{"compound": "half-Heusler YPdBi", "space_group": "F-43m", "method": "r2SCAN", "longitudinal speed of sound in a polycrystal [km/s]": 3.967, "transverse speed of sound in a polycrystal [km/s]": 2.152, "elastic Debye temperature [K]": 244.6}
{"compound": "LiHgP", "space_group": "#216", "method": "LDA", "remark": "doubtful", "longitudinal speed of sound in a polycrystal [km/s]": 3.956, "transverse speed of sound in a polycrystal [km/s]": 2.231, "elastic Debye temperature [K]": 281.4}
{"compound": "zinc-blende mercuric selenide", "method": "PBEsol", "longitudinal speed of sound in a polycrystal [km/s]": 2.965, "transverse speed of sound in a polycrystal [km/s]": 1.335, "elastic Debye temperature [K]": 146.0, "measured": "Debye temperature = 151 K (from elastic constants, 10 MHz pulse-echo elastic constants)"}
{"compound": "TaMnRhAl", "space_group": "F-43m", "system": "on the lattice of TaMnCoAl", "method": "PET-OMat-S (machine-learned potential)", "longitudinal speed of sound in a polycrystal [km/s]": 6.476, "transverse speed of sound in a polycrystal [km/s]": 3.527, "elastic Debye temperature [K]": 497.1}
{"compound": "cubic SrSnO3", "space_group": "Pm-3m", "method": "PET-OMAD-S (machine-learned potential)", "longitudinal speed of sound in a polycrystal [km/s]": 6.599, "transverse speed of sound in a polycrystal [km/s]": 3.811, "elastic Debye temperature [K]": 530.7}
{"compound": "SnGe", "space_group": "P63/mmc", "method": "PBEsol", "remark": "doubtful: it relaxed to a cell whose proportions differ from the given one's by over 8%", "longitudinal speed of sound in a polycrystal [km/s]": 3.615, "transverse speed of sound in a polycrystal [km/s]": 1.702, "elastic Debye temperature [K]": 199.4}
{"compound": "rock-salt lead(II) sulfide", "method": "LDA", "longitudinal speed of sound in a polycrystal [km/s]": 3.679, "transverse speed of sound in a polycrystal [km/s]": 2.060, "elastic Debye temperature [K]": 235.1, "measured": "longitudinal speed of sound = 3.649 km/s (295 K, Voigt-Reuss-Hill average of measured elastic constants), transverse speed of sound = 1840 m/s, or 1.84 km/s (cubic, 298 K), Debye temperature = 225 K (NaCl type, calorimetric)"}
{"compound": "Hf3InN4", "space_group": "#221", "method": "MACE-MPA-0 (machine-learned potential)", "longitudinal speed of sound in a polycrystal [km/s]": 5.733, "transverse speed of sound in a polycrystal [km/s]": 2.915, "elastic Debye temperature [K]": 425.5}
{"compound": "CdSc2O4", "space_group": "Fd-3m", "method": "MACE-MPA-0+D3(BJ) (machine-learned potential)", "longitudinal speed of sound in a polycrystal [km/s]": 6.607, "transverse speed of sound in a polycrystal [km/s]": 3.239, "elastic Debye temperature [K]": 460.3}
{"compound": "Hf3ZrC4", "space_group": "#221", "method": "MACE-MPA-0 (machine-learned potential)", "longitudinal speed of sound in a polycrystal [km/s]": 7.072, "transverse speed of sound in a polycrystal [km/s]": 4.263, "elastic Debye temperature [K]": 601.1}
{"compound": "ThNi2", "space_group": "#227", "system": "lattice parameters set to ThIr2 values", "method": "SevenNet-0 (machine-learned potential)", "longitudinal speed of sound in a polycrystal [km/s]": 2.445, "transverse speed of sound in a polycrystal [km/s]": 0.653, "elastic Debye temperature [K]": 82.91}
{"compound": "Ba3SiS", "space_group": "#221", "method": "SevenNet-0 (machine-learned potential)", "longitudinal speed of sound in a polycrystal [km/s]": 3.274, "transverse speed of sound in a polycrystal [km/s]": 1.869, "elastic Debye temperature [K]": 179.8}
{"compound": "rock-salt tin monoselenide", "method": "PBE", "longitudinal speed of sound in a polycrystal [km/s]": 3.863, "transverse speed of sound in a polycrystal [km/s]": 2.235, "elastic Debye temperature [K]": 243.7, "measured": "SnSe (Pnma): transverse speed of sound = 1250 m/s, or 1.25 km/s (ultrasonic pulse echo), Debye temperature = 141 K (from elastic constants, ultrasonic pulse echo); SnSe (α, Pnma): longitudinal speed of sound = 2717 m/s"}
{"compound": "cubic perovskite barium plumbate", "method": "PBE", "longitudinal speed of sound in a polycrystal [km/s]": 4.784, "transverse speed of sound in a polycrystal [km/s]": 2.875, "elastic Debye temperature [K]": 368.2, "measured": "BaPbO3 (phase not stated): Debye temperature = 166 K (oxygen-deficient, n-type)"}
{"compound": "cubic Ag2O", "space_group": "Pn-3m", "method": "PBE", "longitudinal speed of sound in a polycrystal [km/s]": 3.238, "transverse speed of sound in a polycrystal [km/s]": 0.483, "elastic Debye temperature [K]": 62.16, "measured": "Debye temperature = 90 K"}
{"compound": "CuAu3", "space_group": "Pm-3m", "method": "PBEsol", "longitudinal speed of sound in a polycrystal [km/s]": 3.575, "transverse speed of sound in a polycrystal [km/s]": 1.441, "elastic Debye temperature [K]": 194.1}
{"compound": "Al4PAs3", "space_group": "#38", "method": "LDA", "longitudinal speed of sound in a polycrystal [km/s]": 6.277, "transverse speed of sound in a polycrystal [km/s]": 3.573, "elastic Debye temperature [K]": 423.8}
{"compound": "alpha′-CoFe", "method": "MACE-MPA-0 (machine-learned potential)", "longitudinal speed of sound in a polycrystal [km/s]": 6.648, "transverse speed of sound in a polycrystal [km/s]": 3.697, "elastic Debye temperature [K]": 540.6}
{"compound": "K2AgGaF6", "space_group": "#225", "method": "PET-OMat-S+D3(BJ) (machine-learned potential)", "longitudinal speed of sound in a polycrystal [km/s]": 4.231, "transverse speed of sound in a polycrystal [km/s]": 1.853, "elastic Debye temperature [K]": 247.8}
{"compound": "NaF (sodium fluoride)", "space_group": "#225", "system": "lattice parameters set to AgF values", "method": "PET-OMAD-S (machine-learned potential)", "longitudinal speed of sound in a polycrystal [km/s]": 4.641, "transverse speed of sound in a polycrystal [km/s]": 2.929, "elastic Debye temperature [K]": 393.1, "measured": "unstrained NaF (Fm-3m): longitudinal speed of sound = 5.666 km/s (isotropic speed), transverse speed of sound = 3.33 km/s (isotropic speed); unstrained NaF (NaCl structure, Fm-3m): Debye temperature = 492 K (from elastic constants, near 0 K)"}
{"compound": "Pd3Rh", "space_group": "#221", "method": "SevenNet-l3i5 (machine-learned potential)", "longitudinal speed of sound in a polycrystal [km/s]": 4.722, "transverse speed of sound in a polycrystal [km/s]": 2.281, "elastic Debye temperature [K]": 308.4}
{"compound": "wurtzite gallium(III) arsenide", "method": "PBE+D3", "longitudinal speed of sound in a polycrystal [km/s]": 4.827, "transverse speed of sound in a polycrystal [km/s]": 2.825, "elastic Debye temperature [K]": 326.9, "measured": "GaAs (F-43m): longitudinal speed of sound = 5.24 km/s, transverse speed of sound = 3.35 km/s (300 K), Debye temperature = 360 K (effective value at 300 K)"}
{"compound": "AuCs", "space_group": "#221", "method": "PET-OMAD-S (machine-learned potential)", "longitudinal speed of sound in a polycrystal [km/s]": 1.860, "transverse speed of sound in a polycrystal [km/s]": 1.044, "elastic Debye temperature [K]": 104.8, "measured": "Debye temperature = 72 K (CsCl type, from Moessbauer data, at 1 bar, Au-197 Moessbauer)"}
{"compound": "MgFeTe2", "space_group": "#115", "method": "revPBE", "remark": "not the ground state", "longitudinal speed of sound in a polycrystal [km/s]": 3.635, "transverse speed of sound in a polycrystal [km/s]": 1.778, "elastic Debye temperature [K]": 185.4}